- corundum-type In2O3 in R-3c, -1.5% biaxial strain parallel to (11-20): DFT-LDA computed E_g^dir 1.195 eV; vs lab value: unstrained In2O3 (cubic bixbyite, Ia-3): band gap = 2.7 eV (single crystal, photoemission)
- Rh2PtGa in P4/mmm: r2SCAN meta-GGA calculated density 13.79 g/cm3, mean NN distance 2.698 angstrom, lattice constant a 3.899 angstrom, unit cell dimension c 3.729 angstrom, ⟨d_NN⟩ (Ga site, 12-fold coordination) 2.717 angstrom
- Mg2CdBN3 in P63/mmc: mTASK computed band gap E_g 0.93 eV
- spinel CdGa2O4 in Fd-3m: HSE06 hybrid DFT computed E_g^dir 3.500 eV; vs lab value: band gap = 3.5 eV (powder, diffuse reflectance)
- Au2HgSiSe2Te2 in Fmm2: r²SCAN+rVV10 (remark: doubtful: it includes the strain energy of another functional's geometry) heat of formation -0.08 eV/atom
- europium copper cobalt phosphide (EuCuCoP2) in I-4m2: MACE-MPA-0 (machine-learned potential) volume per atom 15.4 Å^3/atom
- Rb4I3BrF4 in Amm2: r2SCAN meta-GGA volume per atom 29.6 Å^3/atom
- CdGe2SeTe2 in P3m1: rVV10 volume per atom 27.8 Å^3/atom
- thorium osmium hydride (ThOsH6) in R-3m: AK13 mean high-frequency relative permittivity 7.686, n_avg (long-wavelength limit, mean over directions) 2.772, birefringence (n_e − n_o) 0.108
- Pt-Au compound Pt3Au2 in P-3m1: r2SCAN meta-GGA computed band gap E_g 0.00 eV
- Sc4AuIn3 in P4/mmm: r2SCAN meta-GGA calculated density 6.984 g/cm3, mean NN distance 3.047 angstrom, lattice constant a 4.554 angstrom, unit cell dimension c 8.269 angstrom, ⟨d_NN⟩ (In site, 8-fold coordination) 3.095 angstrom
- MgHfSiO5 in Cc: r2SCAN meta-GGA (remark: without LO-TO splitting) highest-frequency Γ mode without LO–TO splitting 997 cm-1
- ordered PtS0.75Se1.25 in P3m1: DFT-LDA density of states N(E) averaged over approximately E_F ± 0.4 eV 0.216 states/eV per atom
- infinite-layer SrCuO2 in P4/mmm, +2.25% strain along the [100] axis, no transverse cell relaxation: HSE06 hybrid DFT (remark: without LO-TO splitting) highest-frequency Γ mode without LO–TO splitting 503 cm-1; vs lab value: unstrained SrCuO2 (Cmcm): highest zone-centre phonon = 580 cm⁻¹ (single crystal, polarized far-infrared reflectivity fit)
- Ta-Mo compound TaMo5 in P2/m: r2SCAN meta-GGA volume per atom 16.0 Å^3/atom
- ordered Cd0.5Zn0.5S in Pmn21, constrained to the HgZnS2 lattice: HSE06 hybrid DFT computed band gap E_g 2.48 eV
- Cs2AsOF5 in I4mm: r²SCAN+D3(BJ)-ATM (remark: doubtful) hole conductivity effective mass (directional harmonic mean) 3.336 m₀
- InAl3AsSb3 in Pm: TM volume per atom 28.6 Å^3/atom
- BaAg2GaGe in I-4m2: DFT (PBEsol) basal-plane ρλ 10.29 10⁻¹⁶ Ω m², ρλ along the c-axis 30.60 10⁻¹⁶ Ω m², Hill-averaged Poisson ratio 0.346, aggregate compressional wave velocity V_P 3.469 km s⁻¹, speed of sound (shear waves, polycrystal) 1.683 km s⁻¹, Debye temperature from elastic constants 198.2 K
- Ba-La-Cd-Sn compound BaLaCd2Sn2 in P-3m1: DFT (PBEsol) ρλ along the c-axis 109.3 10⁻¹⁶ Ω m²
- BaCaMg in Imma: HSE06 hybrid DFT (remark: doubtful: the average over energy may be far from the value at the Fermi level itself, and can even change the other way) density of states N(E) averaged over approximately E_F ± 0.2 eV 0.968 states/eV per atom
- cubic Hf3N4 in I-43d, +3% strain along the [110] axis, no transverse cell relaxation: DFT (PBEsol) E_strain 11.16 meV atom⁻¹, σ_uniaxial (tensile > 0) 10.20 GPa
- TiNb5 in C2/m: HISS (remark: without LO-TO splitting) highest-frequency Γ mode without LO–TO splitting 216 cm-1
- calcium iron platinum silicide (CaFePtSi2) in I-4m2: MACE-MPA-0 (machine-learned potential) heat of formation -0.74 eV/atom